Task: estimate the r2SCAN+U, at 300 K with vibrations result for kosmochlor (NaCrSi2O6).
Answer: volume 10.6 Å³/atom
Measurements on NaCrSi2O6 (C2/c) find a volume of 10.46 Å³/atom (diffraction).

Task: estimate the HSE06+D3 result for LuCd4O(BO3)3 (#8).
Answer: volume 11.5 Å³/atom
When it is measured, the volume is 11.77 Å³/atom (293 K, diffraction).

Task: estimate the BEEF-vdW result for Cs2SO4 (Pnma).
Answer: volume 22.1 Å³/atom
In the lab, Cs2SO4 (Pnma) shows a volume of 20.13 Å³/atom (diffraction).

Q: What does LDA give for KYbW2O8 (C2/c)?
A: The volume is 12.4 Å³/atom.

Task: estimate the optB88-vdW result for Ba2B10O17 (#2).
Answer: volume 10.7 Å³/atom
When Ba2B10O17 (P-1) is measured, the volume is 10.64 Å³/atom (296 K, diffraction).

Task: estimate the rev-vdW-DF2 result for Ba3Ta2Se9 (P21/c).
Answer: volume 28.2 Å³/atom
Measurements on it find a volume of 28.37 Å³/atom (273 K, diffraction).

Q: What does revTPSS give for Cr2GaC (#194)?
A: The volume is 10.9 Å³/atom.

Q: What does PBEsol give for rock salt PbTe?
A: The volume is 33.5 Å³/atom.
When it is measured, the volume is 33.73 Å³/atom (diffraction).

Q: What does LAK give for B4C (Cm)?
A: The volume is 7.3 Å³/atom.

Task: estimate the r2SCAN0 result for BaEu2ZnO5 (#62).
Answer: volume 14.3 Å³/atom
In experiments on BaEu2ZnO5 (Pnma), the volume is 14.48 Å³/atom (diffraction).

Q: What does LDA give for Pd2HfGa (#225)?
A: The volume is 15.5 Å³/atom.

Task: estimate the r2SCAN0 result for PrNi5 (#191).
Answer: volume 14.7 Å³/atom
As measured, it has a volume of 14.12 Å³/atom (diffraction).

Q: What does HSE06 give for wurtz-kesterite Li2ZnSnSe4?
A: The volume is 25.0 Å³/atom.
Experimentally, it has a volume of 24.45 Å³/atom (296 K, diffraction).

Task: estimate the r2SCAN result for Y3Sc2Al3O12 (#230).
Answer: volume 11.7 Å³/atom
In experiments on it, the volume is 11.55 Å³/atom (diffraction).

Task: estimate the optB86b-vdW result for alpha-WB (#141).
Answer: volume 10.4 Å³/atom
In experiments on it, the volume is 10.27 Å³/atom (diffraction).

Task: estimate the rVV10 result for CaMn2O4 (#57).
Answer: volume 11.2 Å³/atom
Experiment gives CaMn2O4 (Pbcm) a volume of 10.82 Å³/atom (20 K, diffraction).

Task: estimate the r2SCAN result for hemimorphite (Zn4Si2O7(OH)2·H2O).
Answer: volume 11.5 Å³/atom
In experiments on it, the volume is 11.46 Å³/atom (70 K, diffraction).

Q: What does r2SCAN give for CuCd(SeO3)2 (#14)?
A: The volume is 14.3 Å³/atom.
Measurements on it find a volume of 14.13 Å³/atom (293 K, diffraction).

Task: estimate the optB88-vdW result for BaLa2In2Se7 (#55).
Answer: volume 28.0 Å³/atom

Task: estimate the rVV10 result for 2H-WSe2.
Answer: volume 21.5 Å³/atom
Measurements on it find a volume of 20.26 Å³/atom (diffraction).

Task: estimate the r2SCAN result for D024 TiPd3.
Answer: volume 14.9 Å³/atom
Experimentally, TiPd3 (Pm-3m) has a volume of 13.94 Å³/atom (diffraction).

Q: What does vdW-DF2 give for matlockite-type SrClF?
A: The volume is 21.0 Å³/atom.
As measured, it has a volume of 19.74 Å³/atom (diffraction).

Q: What does revPBE+D3 give for Heusler Co2TiSi?
A: The volume is 11.3 Å³/atom.

Task: estimate the HSE06 result for RbSc(SeO3)2 (#186).
Answer: volume 17.3 Å³/atom
Experimentally, it has a volume of 16.57 Å³/atom (298 K, diffraction).

Task: estimate the HSEsol result for modified-fluorite RuO2.
Answer: volume 9.3 Å³/atom
As measured, RuO2 (P42/mnm) has a volume of 10.46 Å³/atom (diffraction).

Q: What does r2SCAN0 give for half-Heusler LiCdP?
A: The volume is 18.6 Å³/atom.

Q: What does vdW-DF3-opt2 give for NaV2O4 (#15)?
A: The volume is 11.2 Å³/atom.
Experiment gives NaV2O4 (C2/c) a volume of 11.58 Å³/atom (293 K, diffraction).

Q: What does revPBE+D3 give for Ba2V4Te3O18 (#15)?
A: The volume is 15.1 Å³/atom.
Experiment gives Ba2V4Te3O18 (C2/c) a volume of 15.09 Å³/atom (293 K, diffraction).

Task: estimate the revPBE+D3 result for cubic SiP2.
Answer: volume 14.8 Å³/atom
In the lab, it shows a volume of 15.28 Å³/atom (diffraction).

Q: What does PET-OMATPES (a learned potential that was trained on r2SCAN), at its own relaxed structure and not DFT's give for C14 GdRu2?
A: The volume is 17.9 Å³/atom.

Q: What does r2SCAN+D3 give for PdPb2 (#140)?
A: The volume is 23.1 Å³/atom.
As measured, PdPb2 (I4/mcm) has a volume of 22.95 Å³/atom (diffraction).

Q: What does SCAN give for DyVO4 (I41/amd)?
A: The volume is 13.1 Å³/atom.
In experiments on it, the volume is 13.42 Å³/atom (diffraction).